Computed values

Within the learned potential PET-MAD, at its own relaxed structure and not DFT's, BaSrCu2S3 (space group P2_1) is found to have a volume in a learned potential, at its own relaxed structure of 22.69 Å³ per atom, a formation energy in a learned potential, at its own relaxed structures of -1.440 eV per atom and an energy above rivals in a learned potential, at its own relaxed structures of 83 meV per atom. Pt2TiGe (space group P2_1/m) was studied in the learned potential PET-MAD, at its own relaxed structure and not DFT's, where its volume in a learned potential, at its own relaxed structure equals 15.88 Å³ per atom, its formation energy in a learned potential, at its own relaxed structures equals -0.694 eV per atom and its energy above rivals in a learned potential, at its own relaxed structures equals 176 meV per atom. Within the learned potential PET-MAD, at its own relaxed structure and not DFT's, GeNbTe2 (space group P2_1/c) is found to have a volume in a learned potential, at its own relaxed structure of 27.12 Å³ per atom, a formation energy in a learned potential, at its own relaxed structures of -0.164 eV per atom and an energy above rivals in a learned potential, at its own relaxed structures of 318 meV per atom. Ag3ScO3 (space group I4_132) was studied in the learned potential PET-MAD, at its own relaxed structure and not DFT's, where its volume in a learned potential, at its own relaxed structure equals 12.95 Å³ per atom, its formation energy in a learned potential, at its own relaxed structures equals -1.372 eV per atom and its energy above rivals in a learned potential, at its own relaxed structures equals 130 meV per atom. Within the learned potential PET-MAD, at its own relaxed structure and not DFT's, BaAuInO4 (space group P2_12_12_1) is found to have a volume in a learned potential, at its own relaxed structure of 15.97 Å³ per atom, a formation energy in a learned potential, at its own relaxed structures of -1.576 eV per atom and an energy above rivals in a learned potential, at its own relaxed structures of 125 meV per atom. Within the learned potential PET-MAD, at its own relaxed structure and not DFT's, Bi2RuO6 (space group C2/m) is found to have a volume in a learned potential, at its own relaxed structure of 13.13 Å³ per atom, a formation energy in a learned potential, at its own relaxed structures of -1.151 eV per atom and an energy above rivals in a learned potential, at its own relaxed structures of -4 meV per atom. LaHfSbO5 (space group I-4m2) was studied in the learned potential PET-MAD, at its own relaxed structure and not DFT's, where its volume in a learned potential, at its own relaxed structure equals 15.16 Å³ per atom, its formation energy in a learned potential, at its own relaxed structures equals -2.988 eV per atom and its energy above rivals in a learned potential, at its own relaxed structures equals 108 meV per atom. Within the learned potential PET-MAD, at its own relaxed structure and not DFT's, InGa2 (space group P-3m1) is found to have a volume in a learned potential, at its own relaxed structure of 22.22 Å³ per atom, a formation energy in a learned potential, at its own relaxed structures of 0.087 eV per atom and an energy above rivals in a learned potential, at its own relaxed structures of 87 meV per atom. Within the learned potential PET-MAD, at its own relaxed structure and not DFT's, Al2IrO5 (space group Pbam) is found to have a volume in a learned potential, at its own relaxed structure of 11.74 Å³ per atom, a formation energy in a learned potential, at its own relaxed structures of -2.217 eV per atom and an energy above rivals in a learned potential, at its own relaxed structures of 203 meV per atom. When SnSe (Fm-3m) is measured, the volume is 27.27 Å³/atom (diffraction). When SnSe (Pnma) is measured, the formation enthalpy is -94.1 kJ/mol (298 K). rocksalt SnSe was studied in the learned potential PET-MAD, at its own relaxed structure and not DFT's, where its volume in a learned potential, at its own relaxed structure equals 27.39 Å³ per atom, its formation energy in a learned potential, at its own relaxed structures equals -0.419 eV per atom and its energy above rivals in a learned potential, at its own relaxed structures equals 35 meV per atom. WGa5 (space group I4/mcm) was studied in the learned potential PET-MAD, at its own relaxed structure and not DFT's, where its volume in a learned potential, at its own relaxed structure equals 18.15 Å³ per atom, its formation energy in a learned potential, at its own relaxed structures equals 0.156 eV per atom and its energy above rivals in a learned potential, at its own relaxed structures equals 196 meV per atom. Within the learned potential PET-MAD, at its own relaxed structure and not DFT's, PbBeC2O6 (space group C2) is found to have a volume in a learned potential, at its own relaxed structure of 12.20 Å³ per atom, a formation energy in a learned potential, at its own relaxed structures of -1.780 eV per atom and an energy above rivals in a learned potential, at its own relaxed structures of 1 meV per atom. Within the learned potential PET-MAD, at its own relaxed structure and not DFT's, BaZnSb2O5 (space group Pna2_1) is found to have a volume in a learned potential, at its own relaxed structure of 18.07 Å³ per atom, a formation energy in a learned potential, at its own relaxed structures of -1.764 eV per atom and an energy above rivals in a learned potential, at its own relaxed structures of 142 meV per atom. Cu3GaO3 (space group R-3) was studied in the learned potential PET-MAD, at its own relaxed structure and not DFT's, where its volume in a learned potential, at its own relaxed structure equals 10.17 Å³ per atom, its formation energy in a learned potential, at its own relaxed structures equals -0.806 eV per atom and its energy above rivals in a learned potential, at its own relaxed structures equals 269 meV per atom. Within the learned potential PET-MAD, at its own relaxed structure and not DFT's, Ir5O8 (space group P2_1/c) is found to have a volume in a learned potential, at its own relaxed structure of 11.01 Å³ per atom, a formation energy in a learned potential, at its own relaxed structures of -0.674 eV per atom and an energy above rivals in a learned potential, at its own relaxed structures of 200 meV per atom. SrSb (space group P63/mmc) was studied in the learned potential PET-MAD, at its own relaxed structure and not DFT's, where its volume in a learned potential, at its own relaxed structure equals 37.15 Å³ per atom, its formation energy in a learned potential, at its own relaxed structures equals -1.165 eV per atom and its energy above rivals in a learned potential, at its own relaxed structures equals -9 meV per atom.